Computed values

Within PBE, a (001) film of MgZnO2 (about 11 Å thick) is found to have a computed minimum direct band gap of 2.901 eV.
Within HSE06, SrLi$_4$CTe(11$\bar{2}$0) surface in R3m, no. 160 (film 8.5 angstroms in thickness) (remark: doubtful: the cells may differ in a second way, such as a distortion that only some of them made, so their differences needn't come from the stated change) is found to have a computed minimum direct band gap of 0.475 eV.
In the lab, bulk TiO2 (brookite, Pbca) shows a band gap of 3.0 eV. brookite TiO$_2$(010) surface in Pbca, no. 61 (film 4.6 angstroms in thickness) was studied in HSE06, where its computed minimum direct band gap equals 4.956 eV.
Within PBE, the (010) surface of Pb5SSe4 in Immm (9.3 Å film) is found to have a computed minimum direct band gap of 0.823 eV.
Within HSE06@PBE, Na2BrF in P4/mmm is found to have a computed minimum direct band gap of 6.130 eV.
Within HSE06@PBE, MgCdTe$_2$(11$\bar{2}$0) surface in P3m1, no. 156 (film 7.0 angstroms in thickness) is found to have a computed minimum direct band gap of 2.799 eV.
In the lab, bulk SiO2 (P42/mnm) shows an optical gap of 8.75 eV (single crystal, 290 K, optical absorption threshold). A (100) slab of stishovite (SiO$_2$) (film 8.5 angstroms in thickness) was studied in HSE06@PBE, where its computed minimum direct band gap equals 6.512 eV.
Within PBE0@PBE, CaZnF$_4$(010) surface in Cmmm, no. 65 (film 10.6 angstroms in thickness) is found to have a computed minimum direct band gap of 7.633 eV.
Within HSE06+D3(BJ), a two-dimensional (2D) nanosheet of InGaS$_2$ in P6$_3$mc, no. 186 (3 layers thick) is found to have a computed minimum direct band gap of 2.055 eV.
Within optB88-vdW, Sc$_3$InN$_4$ in C2/m, no. 12 is found to have a computed minimum direct band gap of 1.464 eV.
When bulk SnO (P4/nmm) is measured, the smallest direct gap is 2.27 eV. A sheet of SnO in Pmn21 (4 layers) was studied in PBE+D3(BJ), where its computed minimum direct band gap equals 1.987 eV.
A two-dimensional (2D) nanosheet of InSb$_3$Te$_6$ in Cm, no. 8 (2 layers thick) was studied in PBE+D3(BJ), where its computed minimum direct band gap equals 0.481 eV.